First-principles data

formula & space group & functional & remark & cell volume per atom [Å^3/atom] & measured \\
\hline
Zn3Sn5O8 & P4mm, No. 99 & rVV10 & - & 17.4 & - \\
Nb6FePd & Pm-3, No. 200 & DFT-r2SCAN & - & 16.7 & - \\
CrCoPt2 & I4/mmm, No. 139 & DFT-r2SCAN & not the ground state & 13.8 & CrCoPt2 (P4/mmm): volume = 13.66 Å³/atom (diffraction) \\
Ta2Mo4BC3 & Amm2, No. 38 & TM & - & 11.5 & - \\
B2 PdAl & - & PET-OMAD-S (machine-learned potential) & - & 14.1 & - \\
SnCdSSe & Pmmn, No. 59 & DFT-PBEsol & - & 23.1 & - \\
CsBC2F8 & P21/m, No. 11 & DFT-r2SCAN & - & 14.7 & volume = 15.45 Å³/atom (diffraction) \\
MgCo3Al2 & P4/mmm & PET-OMat-S (machine-learned potential) & - & 12.3 & - \\